DFT-r2SCAN predicts that YAlCO (P6₃mc) has a mean on site force constant (Y) of 225 N/m, a mean on site force constant (Al) of 245 N/m, a mean on site force constant (C) of 204 N/m and a mean on site force constant (O) of 202 N/m. DFT-r2SCAN predicts that Ni3Sn4 (C2/m) (at 600 K) (remark: metallic, and in good metals electrons carry most of the heat; by r2SCAN, their part is 56 W/(m K) at 300 K; the lattice part leaves out scattering by electrons, so may be too high) has a lattice thermal conductivity of 2.0 W/(m K), an isotopically pure lattice thermal conductivity of 2.0 W/(m K), a lattice thermal conductivity in 100 nm grains of 1.6 W/(m K), a lattice thermal diffusivity of 0.86 mm²/s, an isochoric heat capacity of 2.31 MJ/(m³ K) and a heat capacity weighted anharmonic linewidth percent of frequency of 4.0. DFT-r2SCAN gives monoclinic CuNb₂O₆ (evaluated at temperature T = 300 K) a frequency below which heat is carried (50%) of 61 cm-1 and a frequency below which heat is carried (90%) of 212 cm-1. As measured, FeS2 (Pnnm) has a highest zone-centre phonon of 455 cm⁻¹ (Raman scattering). DFT-r2SCAN gives marcasite FeS2 (Pnnm) (remark: without LO-TO splitting) a top optical phonon of 458 cm-1.